Computed values

ScInSi<sub>2</sub>O<sub>7</sub> (Imma), under biaxial strain of -3% in the (001) plane; DFT-PBEsol; volume: 9.0 Å³/atom
potassium monouranate (K<sub>2</sub>UO<sub>4</sub>) (Cmmm); MS-PBEl; volume: 22.2 Å³/atom; vs measured: K2UO4 (I4/mmm): volume 17.62 Å³/atom (diffraction)
CV<sub>2</sub> (P-3m1); PET-MAD-S 1.6 (machine-learned potential); volume: 10.7 Å³/atom; vs measured: CV2 (Pbcn): volume 10.99 Å³/atom (diffraction)
MgIr<sub>8</sub> (I4/mmm); DFT-r2SCAN; volume: 14.4 Å³/atom
BaMgO<sub>2</sub> (P4/mmm); MACE-MPA-0 (machine-learned potential); volume: 17.3 Å³/atom
InB4N2P3 (R3m); r2SCAN+rVV10; volume: 11.2 Å³/atom
ZrTi<sub>5</sub>AlP<sub>2</sub> (Amm2); DFT-r2SCAN; volume: 16.3 Å³/atom
ordered Ga<sub>0.5</sub>Al<sub>0.5</sub>Se (I4/mcm); MACE-MPA-0 (machine-learned potential); volume: 24.1 Å³/atom
La<sub>4</sub>Pd<sub>3</sub>Rh (Cm), ordered variant in Cm; DFT-PBEsol; volume: 24.0 Å³/atom
Ni<sub>3</sub>P<sub>2</sub> (P-4m2); r2SCAN+rVV10; volume: 11.9 Å³/atom
Cr<sub>3</sub>Ir (Pm-3n), pressure: 15 GPa; DFT-r2SCAN; volume: 11.7 Å³/atom; vs measured: Cr3Ir (Pm-3n) at ambient pressure: volume 12.71 Å³/atom (diffraction)
Pb3HgS3Se (R3m); PET-OMAD-S (machine-learned potential); volume: 24.8 Å³/atom